Simulation summary

When Mg$_{18}$Hg$_{17}$ZnS$_{36}$ (C2) is calculated with r2SCANh, the mean atomic volume is 23.9 Å^3/atom.

When SrHgS2 (C2/m) is calculated with HSEsol, the mean atomic volume is 27.3 Å^3/atom.

When NdCuS$_{2}$ (P2$_{1}$/c) is calculated with DFT-r2SCAN, the mean atomic volume is 19.9 Å^3/atom. Experimentally, NdCuS2 (P21/c) has a volume of 19.83 Å³/atom (diffraction).

We ran DFT-r2SCAN on Sc$_{5}$Ga$_{2}$Sb$_{2}$ (Cmce) and found that its mean atomic volume is 22.2 Å^3/atom.

When RbCO2N6 (P-1) is calculated with DFT-r2SCAN, the mean atomic volume is 14.2 Å^3/atom. Experiment gives it a volume of 13.90 Å³/atom (173 K, diffraction).

We ran DFT-r2SCAN on Hf$_{4}$C$_{3}$P (R$\bar{3}$m) and found that its mean atomic volume is 13.8 Å^3/atom.

When Er$_{2}$C$_{2}$Te (C2/m) is calculated with r2SCAN+rVV10, the mean atomic volume is 19.0 Å^3/atom.

When Na$_{32}$Mn$_{7}$TiO$_{32}$ (P1) is calculated with r2SCAN+U, the mean atomic volume is 13.4 Å^3/atom.